Computed values

Calculations on monoclinic H7NSSi2 (space group Cc, monoclinic) (+0.75% biaxial strain in the (001) plane) with DFT (LDA) yield a computed E_g of 2.8 eV. With DFT (r2SCAN), we obtain for triclinic O6RhSbV2 (space group P1, triclinic) a net spin moment of 0.0 μB per atom. Calculations on monoclinic BeCdHg4Te8Zn2 (space group Cm, monoclinic) (at 1 GPa) with hybrid DFT (HSE06) yield a computed E_g of 0.8 eV. Calculations on orthorhombic CoMnSi (+2% uniaxial strain along [010]) with PBEsol+SOC yield a density of electronic states g(E) within roughly 0.4 eV on either side of the Fermi level of 0.608 states/eV per atom, a maximum local spin moment of 3.001 μ_B and a largest orbital moment magnitude on any atom of 0.030 μ_B. In the lab, unstrained CoMnSi (TiNiSi type, Pnma) shows an ordered moment of 3 μB (for Mn, approximate). With rigid-ion Morse (force field), we obtain for orthorhombic O3SrZn2 (space group Immm, orthorhombic) a lowest zone-center optical phonon frequency (negative if imaginary) of 99.02 cm^-1. Calculations on Au (space group Cmcm) with DFT (r2SCAN) yield a volume of 18 Å^3/atom. As measured, Au (Fm-3m) has a volume of 16.88 Å³/atom (293 K, diffraction). With DFT (PBEsol), we obtain for orthorhombic Cd2Cu4GeS8Si (space group Amm2, orthorhombic) a computed direct gap E_g,dir of 0.634 eV. With PBEsol+DMFT, we obtain for CsRbCu2F6 (space group I422) (at 4 GPa) a maximum PM-phase persistent d-shell moment of 0.959 μ_B and a largest instantaneous d-shell magnetic moment of 0.981 μ_B. Calculations on Pt2Ag3 (space group I4/mmm) with DFT (PBEsol) yield a density of electronic states g(E) within roughly 0.2 eV on either side of the Fermi level of 0.499 states/eV per atom, a Hill-averaged shear modulus G_H of 49.00 GPa, a Young's modulus (Voigt–Reuss–Hill average) of 134.5 GPa, an elastic stiffness constant C11 of 283.8 GPa, an elastic stiffness constant C12 of 105.2 GPa and an elastic stiffness constant C13 of 148.5 GPa. Calculations on BaY2Hg4 (space group Immm) with r2SCAN+SOC yield a density of electronic states g(E) within roughly 0.2 eV on either side of the Fermi level of 0.645 states/eV per atom. Calculations on an isolated sheet of GeSSe (on the lattice of SnSSe) with LDA+SOC (remark: doubtful) yield an E_vac − E_CBM of 6.5 eV. With hybrid DFT (HSE06), we obtain for ScAgTiSe4 (space group Imma) (on the lattice of ScAgZrSe4) a computed direct gap E_g,dir of 0.652 eV. Calculations on hexagonal CoReSi (space group P-62m, hexagonal) with DFT (PBEsol) yield a volume of 12 Å^3/atom. Calculations on monoclinic As2BiLu6Sb3 (space group C2/m, monoclinic) with DFT (r2SCAN) yield a density of electronic states g(E) within roughly 0.4 eV on either side of the Fermi level of 0.116 states/eV per atom. Calculations on C4H7BrINS2 (space group Cc) with hybrid DFT (HSE06) yield a computed E_g of 3.6 eV. Calculations on orthorhombic Al2PoTe2 (space group Imm2, orthorhombic) with DFT (r2SCAN) yield a volume of 34 Å^3/atom.